MoTe2, 2D form, double layer, interlayer rotation 180°, Te at the Mo top site by HSE06@PBE → calculated band gap 1.38 eV
NaLiSe2 (space group P63/mmc) by HSE06@PBE → calculated band gap 1.19 eV
monoclinic HfZrTiSnO8 (space group P2), superlattice period 1 + 1 by HSEsol → calculated band gap 4.89 eV
rhombohedral PtAg4 (space group R-3m) by DFT-PBE → calculated band gap 0.00 eV
rhombohedral ordered Na0.5Li0.5NbO3 (space group R3) by PBE0@PBE → calculated band gap 5.78 eV
GeC, 2D form, parallel-stacked bilayer, C on top of Ge by rev-vdW-DF2 → calculated band gap 1.58 eV
TiNiSi (space group F-43m) by RPBE → calculated band gap 0.80 eV
cubic Ta6SnSb (space group Pm-3), superlattice period 1 + 1 by SCAN → calculated band gap 0.00 eV
rock-salt BaSe (space group Fm-3m) by r²SCANh → calculated band gap 2.80 eV; vs experiment: band gap = 3.58 eV
Fe2NiB3 (space group Cmcm) by DFT-PBE → calculated band gap 0.00 eV
HfZrTi2Nb2N6 (space group P3m1), 2 + 2 superlattice by AM05 → calculated band gap 0.00 eV
trigonal FeNiSeTe (space group P3m1), superlattice period 1 + 1 by RPBE → calculated band gap 0.00 eV